Computed values

crystal & space group & case & functional & computed band gap [eV] & measured \\
\hline
GaAlO3 & #161 & under biaxial strain of +2.4% in the (0001) plane & PBE0 & 6.29 & GaAlO3 (alloy, R-3c): band gap = 6.45 eV (film, XPS energy-loss onset) \\
Ag3In5Sn3Sb & Amm2 & - & DFT (LDA) & 0.00 & - \\
zinc-blende SnC & #216 & - & HSE06@PBE & 1.55 & - \\
NbTa2Si6 & #21 & +3% biaxial strain in (001), no Poisson relaxation & DFT-r2SCAN & 0.00 & - \\
Pb2ZnPdO6 & #146 & - & DFT-r2SCAN & 0.54 & - \\
MnCaC2O6 & #148 & - & DFT-r2SCAN & 3.37 & - \\
AlSrGeH & #156 & - & HSE06@PBE & 1.22 & - \\
ordered Ge0.5Si0.5O2 & #65 & - & DFT (LDA) & 3.41 & - \\